MgO in Fm$\bar{3}$m, cubic, (001) facet, 10.5 Å thick by r²SCAN -> theoretical smallest direct gap 4.296 eV [experiment: bulk MgO (rock-salt, Fm-3m): band gap 7.8 eV (approximate)]
In$_4$AlP$_2$As$_3$ in I$\bar{4}$m2, tetragonal, (100) facet, 8.4 Å thick by r2SCAN+D3(BJ) -> theoretical smallest direct gap 1.516 eV
hawleyite (CdS), (110) facet, 8.2 Å thick by HSE06@PBE -> theoretical smallest direct gap 2.538 eV [experiment: bulk CdS (zincblende, F-43m): band gap 2.4 eV (300 K, direct)]
InS in R3m, rhombohedral by HSE06@PBE -> theoretical smallest direct gap 1.300 eV [experiment: InS (β, orthorhombic): smallest direct gap 2.58 eV]
In$_4$Te$_2$SeS in Pm, monoclinic by PBE0+D4 -> theoretical smallest direct gap 1.597 eV
cubic GaAs, (110) facet, 14.3 Å thick by GGA-PBE -> theoretical smallest direct gap 0.762 eV [experiment: bulk GaAs (sphalerite, F-43m): band gap 1.43 eV (at Γ)]
SnGeSeTe in P2$_1$/m, monoclinic, nanosheet, 2-layer by GLLB-SC -> theoretical smallest direct gap 1.562 eV
ordered Cd$_{0.5}$Hg$_{0.5}$Te in R3m, rhombohedral, (11$\bar{2}$0) facet, 6.9 Å thick by LAK -> theoretical smallest direct gap 1.306 eV
In2NAs in P3m1, (11-20) surface, 3.9 Å film by revPBE -> theoretical smallest direct gap 1.625 eV
Sb2Se2Te in R3m, sheet, 1 layer by PBE0@PBE -> theoretical smallest direct gap 1.827 eV
WSeTe in P$\bar{3}$m1, trigonal, nanosheet, 3-layer by HSE06@PBE -> theoretical smallest direct gap 1.773 eV
α-cristobalite SiO$_2$ in P4$_3$2$_1$2, tetragonal by LAK -> theoretical smallest direct gap 5.803 eV [experiment: SiO2 (P42/mnm): optical gap 8.75 eV (single crystal, 290 K, optical absorption threshold)]